According to HSE06+D3, CH<sub>3</sub>N<sub>3</sub>O<sub>2</sub>Se (P-1, no. 2) ((010)-plane biaxial strain: -0.8%) has a length of lattice vector a of 5.762 Å, a b-axis lattice constant of 6.083 Å, a unit cell dimension c of 7.779 Å, a calculated density of 2.328 g/cm³, an average nearest-neighbour interatomic distance of 1.267 Å and a shortest C nearest-neighbour distance of 1.088 Å.

According to DFT (r2SCAN), CV<sub>2</sub> (Pbcn, no. 60) (-2% axial strain in the [100] direction) has a length of lattice vector a of 4.424 Å, a b-axis lattice constant of 5.791 Å, a unit cell dimension c of 5.023 Å, a calculated density of 5.878 g/cm³, an average nearest-neighbour interatomic distance of 2.002 Å and a shortest V nearest-neighbour distance of 2.002 Å. As measured, CV2 (Pbcn) has a = 4.57, b = 5.742, c = 5.026 Å (diffraction, on the paper's own axes). As measured, unstrained CV2 (phase not stated) has a density of 5.665 g/cm³ (X-ray).

According to DFT (r2SCAN), CoNiW<sub>2</sub>P<sub>4</sub> (P-3m1, no. 164) has a length of lattice vector a of 3.310 Å, a unit cell dimension c of 11.15 Å, a calculated density of 9.557 g/cm³, an average nearest-neighbour interatomic distance of 2.318 Å, a shortest Co nearest-neighbour distance of 2.249 Å and a longest Co–neighbour distance in the first coordination sphere of 2.249 Å.

According to DFT (r2SCAN), Y<sub>2</sub>Ni<sub>2</sub>In (Immm, no. 71) has a length of lattice vector a of 4.322 Å, a b-axis lattice constant of 5.639 Å, a unit cell dimension c of 8.185 Å, a calculated density of 6.825 g/cm³ and an average nearest-neighbour interatomic distance of 2.649 Å.

At the DFT (r2SCAN) level, AgInSe<sub>2</sub> (silver indium selenide) (R-3m, no. 166) (+1% axial strain in the [11-20] direction) shows a length of lattice vector a of 3.966 Å, a unit cell dimension c of 19.82 Å, a calculated density of 6.977 g/cm³ and an average transverse strain of -0.317 %. Experiment gives AgInSe2 (α-NaFeO2 type, R-3m) a = 3.947, c = 19.884 Å (300 K, high-pressure phase, metastable at 1 bar). Experiment gives unstrained AgInSe2 (chalcopyrite, I-42d) a density of 5.81 g/cm³ (X-ray).

At the DFT (r2SCAN) level, Ba<sub>2</sub>ZnGa (Imm2, no. 44) (remark: doubtful: the k-mesh, or the interpolation on it, may be too coarse) shows a length of lattice vector a of 4.018 Å, a b-axis lattice constant of 5.692 Å and a unit cell dimension c of 11.05 Å.

According to DFT (r2SCAN), CuInTe<sub>2</sub> (copper indium telluride) (Pmn2<sub>1</sub>, no. 31) has a length of lattice vector a of 4.426 Å, a b-axis lattice constant of 8.871 Å, a unit cell dimension c of 6.210 Å, a calculated density of 5.906 g/cm³, an average nearest-neighbour interatomic distance of 2.634 Å and a shortest Cu nearest-neighbour distance of 2.575 Å. In the lab, CuInTe2 (chalcopyrite, I-42d) shows a density of 6.1 g/cm³.

According to DFT (r2SCAN), FeCo<sub>3</sub>Ni<sub>4</sub> (Immm, no. 71) ((100)-plane biaxial strain: +1.6%) has a length of lattice vector a of 3.412 Å, a b-axis lattice constant of 3.615 Å, a unit cell dimension c of 14.12 Å, a calculated density of 8.913 g/cm³, an average nearest-neighbour interatomic distance of 2.444 Å and a shortest Co nearest-neighbour distance of 2.432 Å.

At the HSE06+D3 level, AlSeCl (Pmmn) (at 2 GPa) shows a length of lattice vector a of 3.441 Å, a b-axis lattice constant of 5.090 Å, a unit cell dimension c of 7.014 Å, a calculated density of 3.823 g/cm³, an average nearest-neighbour interatomic distance of 2.384 Å and a shortest Cl nearest-neighbour distance of 2.341 Å. As measured, AlSeCl (monoclinic, P21/m) at ambient pressure has a density of 2.43 g/cm³.

According to DFT (r2SCAN), Ag<sub>2</sub>ZnSiO<sub>4</sub> (I-4, no. 82) has a length of lattice vector a of 4.999 Å, a unit cell dimension c of 8.288 Å, a calculated density of 5.985 g/cm³ and an average nearest-neighbour interatomic distance of 1.864 Å.

According to r2SCAN+D3(BJ), C<sub>10</sub>H<sub>6</sub>F<sub>6</sub>N<sub>2</sub>O<sub>2</sub> (P-1, no. 2) (at 2 gigapascals) has a length of lattice vector a of 5.025 Å, a b-axis lattice constant of 4.807 Å, a unit cell dimension c of 9.576 Å, a calculated density of 2.158 g/cm³, an average nearest-neighbour interatomic distance of 1.195 Å and a shortest C nearest-neighbour distance of 1.074 Å. Experiment gives C10H6F6N2O2 (P-1) a = 5.09, b = 5.416, c = 10.141 Å (single crystal, 294 K, single-crystal diffraction, on the paper's own axes).

At the hybrid DFT (HSE06) level, Tl2MnSiSe4 (I-42m) shows a length of lattice vector a of 8.141 Å, a unit cell dimension c of 6.563 Å, a calculated density of 6.167 g/cm³ and an average nearest-neighbour interatomic distance of 2.577 Å.

According to DFT-PBEsol, InCuFe<sub>2</sub>Se<sub>4</sub> (I-42m, no. 121) has a length of lattice vector a of 5.629 Å, a unit cell dimension c of 11.22 Å, a calculated density of 5.658 g/cm³ and an average nearest-neighbour interatomic distance of 2.407 Å. Measurements on InCuFe2Se4 (I-42m) find a = 5.769, c = 11.495 Å (powder X-ray diffraction).

At the DFT (r2SCAN) level, Be3Hg3SeTe5 (P3m1) (+1% uniaxial strain along [0001]) shows a length of lattice vector a of 4.228 Å, a unit cell dimension c of 21.65 Å, a calculated density of 6.670 g/cm³, an average nearest-neighbour interatomic distance of 2.530 Å, a shortest Se nearest-neighbour distance of 2.220 Å and a longest Se–neighbour distance in the first coordination sphere of 2.220 Å.

At the DFT-PBE level, Ca2Co3Ge2 (Pmma) shows a length of lattice vector a of 8.846 Å, a b-axis lattice constant of 4.039 Å and a unit cell dimension c of 7.214 Å.

According to DFT (r2SCAN), Zr<sub>6</sub>N (P-31m, no. 162) (+1% axial strain in the [11-20] direction) has a length of lattice vector a of 5.686 Å, a unit cell dimension c of 5.169 Å, a calculated density of 6.399 g/cm³, an average nearest-neighbour interatomic distance of 2.259 Å, a shortest Zr nearest-neighbour distance of 2.255 Å and a longest Zr–neighbour distance in the first coordination sphere of 2.268 Å.